First-principles data

B2Te5 in I4/m, tetragonal / PET-OMAD-S (machine-learned potential) / volume: 25.4 Å^3/atom
wurtz-stannite Li2CdSnS4, biaxially strained by +3% in the (010) plane / GGA-PBE / average electron effective mass: 0.26 m₀
MnCuB8 in C2/m, at 6 GPa / GGA-PBEsol / distance from Cu to its farthest first-shell neighbor: 2.316 Å / relative change in volume ΔV/V_0: -2.550 %
PbSi3C in C2/m, monoclinic, P = 8 GPa / rev-vdW-DF2 / calculated E_gap: 0.00 eV
C40 CrSi2 in P6222, hexagonal, P = 1.5 GPa / HSE06 hybrid DFT / calculated direct band gap: 1.480 eV [experiment: CrSi2 (P6222) at ambient pressure: smallest direct gap 0.67 eV (optical absorption)]
Fe2CoPd in P4/mmm, tetragonal, biaxially strained by -3.6% in the (001) plane / GGA-PBE / strain perpendicular to the (001) plane: 4.891 %
BaCuCoF7 in C2, monoclinic / PBE+U / enthalpy of formation: -2.73 eV/atom
NiO in R-3m / CHGNet 0.3.0 (machine-learned potential) / volume: 9.4 Å^3/atom [experiment: NiO (Fm-3m): volume 9.12 Å³/atom (diffraction)]
Cd5HgSe3Te3 in Cm, monoclinic, uniaxial strain ∥ [100]: +1% / DFT-LDA / strain-induced change in total energy: 0.349 meV atom⁻¹ / σ_uniaxial (tensile > 0): 0.401 GPa
HNiS2 in Cmcm, orthorhombic / DFT-LDA / enthalpy of formation: -0.40 eV/atom
Si3Sb4 in P63/m, hexagonal, uniaxial [1-100] strain of +3%, laterally clamped / GGA-PBEsol (remark: doubtful) / electronic density of states near the Fermi level (within about 0.4 eV): 0.307 states/eV per atom
VWS2Se2 in P3m1, trigonal, using the NbWS2Se2 cell parameters / rev-vdW-DF2 / mean nearest-neighbour (NN) spacing: 2.448 Å / avg. NN distance at the V site (6 neighbors): 2.443 Å
In4PSb3 in P3m1 / GGA-PBEsol / electronic density of states near the Fermi level (within about 0.2 eV): 0.055 states/eV per atom
SrPbTi2O6 in P4/mmm, tetragonal, (001) in-plane biaxial strain of +2.25%, no out-of-plane cell relaxation / GGA-PBE / calculated direct band gap: 1.870 eV
GeBi2SeTe3 in Imm2, orthorhombic / GGA-PBEsol / crystal density: 7.132 g/cm3 / mean nearest-neighbour (NN) spacing: 2.831 Å / unit-cell edge length a: 6.000 Å / b: 6.125 Å / c-axis lattice parameter: 12.07 Å / avg. NN distance at the Bi site (6 neighbors): 3.075 Å
Ge3SSeTe in Imm2, orthorhombic / revPBE / calculated direct band gap: 0.213 eV